Computed values

With PBEsol, we obtain for AuIn2 (space group Fm-3m) (-1% biaxial strain in the (001) plane) a volume per atom of 23.1 Å^3/atom. Experiment gives unstrained AuIn2 (Fm-3m) a volume of 22.91 Å³/atom (diffraction). Calculations on Os (space group P63/mmc) (at 3 GPa) with PET-OMAD-S (machine-learned potential) yield a volume per atom of 13.8 Å^3/atom. When Os (P63/mmc) at ambient pressure is measured, the volume is 13.98 Å³/atom (diffraction). Calculations on ordered Ga0.75Al0.25Sb (space group R3m) with PET-OMAD-S (machine-learned potential) yield a volume per atom of 28.7 Å^3/atom. With PET-OMAD-S (machine-learned potential), we obtain for Rh3Cu (space group P-6m2) a volume per atom of 13.1 Å^3/atom.